DFT results

- BeZnO2 (space group No. 156), uniaxially strained by -1.5% along [1-100]: GW (G0W0 from PBE) calculated minimum direct band gap 3.995 eV
- Al2B4N3P3 (space group No. 38): r2SCAN+D3(BJ) calculated minimum direct band gap 1.589 eV
- Ga3AlP3Sb (space group No. 25): r2SCAN meta-GGA calculated minimum direct band gap 1.069 eV
- Rb2S3 (space group No. 36), using the K2S3 cell parameters: HSEsol calculated minimum direct band gap 2.414 eV
- PbZnSe2 (space group No. 160): HSE06@PBE calculated minimum direct band gap 1.675 eV
- Tl5Cl4I (space group P4/mmm): TPSS calculated minimum direct band gap 2.611 eV
- Mo4S5SeTe2 (space group No. 156): r2SCAN+rVV10 (remark: doubtful: the gap is so narrow that the bands may be crossed or inverted) calculated minimum direct band gap 0.783 eV
- HgZn5Te6 (space group Cm), -2% biaxial strain in the (100) plane: DFT-LDA calculated minimum direct band gap 0.807 eV
- GeTe (space group No. 62): r2SCAN meta-GGA calculated minimum direct band gap 0.736 eV
- PbBr2 (space group No. 64), -1% (001) biaxial strain: rev-vdW-DF2 calculated minimum direct band gap 2.452 eV; vs experiment: unstrained PbBr2 (Pnma): band gap = 4.1 eV (8 K, two-photon excitation spectroscopy)
- WSeTe (space group P-6m2): GW (G0W0 from PBE) calculated minimum direct band gap 1.087 eV
- Li2TaNbO6 (space group R3), +1.5% biaxial strain in the (0001) plane: HSE06@PBE calculated minimum direct band gap 5.431 eV
- proustite Ag3AsS3, uniaxially strained by +1.5% along [0001]: DFT (PBEsol) calculated minimum direct band gap 1.390 eV; vs experiment: unstrained Ag3AsS3 (R3c): smallest direct gap = 2.17 eV (optical absorption)
- YScGaN3 (space group No. 156): HSE06 hybrid DFT calculated minimum direct band gap 2.955 eV
- SbSeS (space group C2/m), at 1.5 GPa: LAK calculated minimum direct band gap 1.230 eV
- ordered WS1.5Se0.5 (space group No. 10): DFT-LDA calculated minimum direct band gap 1.357 eV